Calculated properties

Within GFN1-xTB (tight binding), germanium-IV is found to have a mean atomic volume of 23 Å³/atom. Experimentally, Ge (Fd-3m) has a volume of 22.64 Å³/atom (298 K, diffraction).

palladium disulfide in Pa-3 (on the lattice of PdSe2) was studied in HSE03, where its calculated energy band gap equals 0.0 eV. In the lab, unstrained PdS2 (Pbca) shows a band gap of 0.7 eV.

Within MACE-MPA-0 (machine-learned potential), Cu<sub>7</sub>AgO<sub>4</sub> in R-3m (remark: doubtful: it relaxed to a cell whose proportions differ from the given one's by over 8%) is found to have a compression modulus of 95 GPa.

Within PBE+U, FeCdRbF<sub>6</sub> in Imma is found to have a cell length a of 7.654 Å, a unit-cell parameter b of 7.752 Å and a c lattice constant of 10.71 Å.

tetragonal yttrium oxychloride in P4/nmm (+4.5% biaxial strain in the (110) plane) was studied in GW (G0W0@PBE), where its calculated energy band gap equals 6.4 eV.

Within PBE+U, NaCaCrF6 in P-31c is found to have a mean atomic volume of 14 Å³/atom.

Mo2BC in I-4m2 was studied in PBEsol, where its mean atomic volume equals 10 Å³/atom.

Within SevenNet-l3i5 (machine-learned potential), ordered Cd<sub>0.5</sub>Zn<sub>0.5</sub>In<sub>2</sub>O<sub>4</sub> in F-43m (remark: without LO-TO splitting) is found to have a highest Γ-point phonon frequency of 591 1/cm.